{"compound": "TaLiSe₃", "space_group": "R3̄c, no. 167", "method": "PET-OMAD-S (machine-learned potential)", "remark": "without LO-TO splitting", "top zone-centre optical mode [cm^-1]": 335}
{"compound": "hexagonal Li₃P", "space_group": "P6₃/mmc, no. 194", "method": "DFT-PBE", "remark": "without LO-TO splitting", "top zone-centre optical mode [cm^-1]": 483}
{"compound": "HgZn₂S₂Se", "space_group": "Cm, no. 8", "method": "DFT-r2SCAN", "remark": "without LO-TO splitting", "top zone-centre optical mode [cm^-1]": 322}
{"compound": "layered hexagonal AlN", "system": "+1.5% isotropic strain within the (101̄0) plane", "method": "DFT-r2SCAN", "remark": "without LO-TO splitting", "top zone-centre optical mode [cm^-1]": 704, "observed": "AlN (F-43m): highest zone-centre phonon = 646 cm⁻¹ (film, infrared spectroscopic ellipsometry)"}
{"compound": "L12 MgAg₃", "space_group": "Pm3̄m, no. 221", "method": "DFT-PBE", "remark": "without LO-TO splitting", "top zone-centre optical mode [cm^-1]": 207}
{"compound": "InGaSb2", "space_group": "P3m1", "method": "SevenNet-l3i5+D3(BJ) (machine-learned potential)", "remark": "without LO-TO splitting", "top zone-centre optical mode [cm^-1]": 191}
{"compound": "GaInN₂", "space_group": "P4̄m2, no. 115", "method": "PET-MAD-S 1.6 (machine-learned potential)", "remark": "without LO-TO splitting", "top zone-centre optical mode [cm^-1]": 627}
{"compound": "Zr₂LaKO₆", "space_group": "P4/mmm, no. 123", "method": "PBEsol+U", "remark": "without LO-TO splitting", "top zone-centre optical mode [cm^-1]": 754}
{"compound": "Bi2Te2Se", "space_group": "R-3m", "method": "GFN1-xTB (tight binding)", "remark": "without LO-TO splitting", "top zone-centre optical mode [cm^-1]": 178, "observed": "highest zone-centre phonon = 154.6 cm⁻¹ (ordered tetradymite, quintuple layers Te-Bi-Se-Bi-Te, single crystal, 10 K, Raman scattering)"}
{"compound": "TiHfN₂", "space_group": "P6̄m2, no. 187", "method": "MACE-MPA-0 (machine-learned potential)", "remark": "without LO-TO splitting", "top zone-centre optical mode [cm^-1]": 597}
{"compound": "hexagonal close-packed Rh", "system": "under an applied pressure of 3 GPa", "method": "DFT-PBEsol", "remark": "without LO-TO splitting", "top zone-centre optical mode [cm^-1]": 261}
{"compound": "Sn₂ZnCdO₆", "space_group": "R3, no. 146", "method": "MACE-MPA-0+D3(BJ) (machine-learned potential)", "remark": "without LO-TO splitting", "top zone-centre optical mode [cm^-1]": 603}
{"compound": "Zn₃CaTe₄", "space_group": "Amm2, no. 38", "method": "DFT-PBE", "remark": "without LO-TO splitting", "top zone-centre optical mode [cm^-1]": 223}
{"compound": "Sn₂CuAu", "space_group": "P3̄m1, no. 164", "method": "DFT-PBEsol", "remark": "without LO-TO splitting", "top zone-centre optical mode [cm^-1]": 210}
{"compound": "NiCuAl2", "space_group": "P4/mmm", "system": "+3% uniaxial strain along [001]", "method": "DFT-PBEsol", "remark": "without LO-TO splitting", "top zone-centre optical mode [cm^-1]": 336}
{"compound": "InBAsSb", "space_group": "P3m1, no. 156", "method": "DFT-PBE", "remark": "without LO-TO splitting", "top zone-centre optical mode [cm^-1]": 563}
{"compound": "ZrTiO4", "space_group": "Pmma", "system": "-1.5% biaxial strain in the (001) plane", "method": "DFT-r2SCAN", "remark": "without LO-TO splitting", "top zone-centre optical mode [cm^-1]": 707, "observed": "unstrained ZrTiO4 (zirconium titanate, Zr/Ti disordered, Pbcn): highest zone-centre phonon = 790 cm⁻¹ (powder, Raman spectroscopy)"}
{"compound": "CrHfAs₄", "space_group": "Cm, no. 8", "method": "PET-OMat-S (machine-learned potential)", "remark": "without LO-TO splitting", "top zone-centre optical mode [cm^-1]": 284}
{"compound": "Ni₃Pt₂MoSi₆", "space_group": "P4mm, no. 99", "method": "SevenNet-l3i5 (machine-learned potential)", "remark": "without LO-TO splitting", "top zone-centre optical mode [cm^-1]": 445}
{"compound": "GeSc2S4", "space_group": "I-4m2", "method": "MACE-MPA-0 (machine-learned potential)", "remark": "without LO-TO splitting", "top zone-centre optical mode [cm^-1]": 283}
{"compound": "TiS₂", "space_group": "P3̄m1, no. 164", "system": "+1.5% isotropic strain within the (0001) plane", "method": "GFN1-xTB (tight binding)", "remark": "doubtful: it relaxed to a cell whose proportions differ from the given one's by over 8%; without LO-TO splitting", "top zone-centre optical mode [cm^-1]": 307}
{"compound": "rutile TiO2", "space_group": "P42/mnm", "system": "+1.8% shear strain between [110] and [001]", "method": "vdW-DF", "remark": "without LO-TO splitting", "top zone-centre optical mode [cm^-1]": 763, "observed": "unstrained TiO2 (rutile, P42/mnm): highest zone-centre phonon = 826 cm⁻¹ (Raman)"}
{"compound": "Ga2PAs", "space_group": "P3m1", "method": "DFT-PBE", "remark": "without LO-TO splitting", "top zone-centre optical mode [cm^-1]": 344}
{"compound": "SnSiC2", "space_group": "P3m1", "method": "DFT-PBEsol", "remark": "without LO-TO splitting", "top zone-centre optical mode [cm^-1]": 794}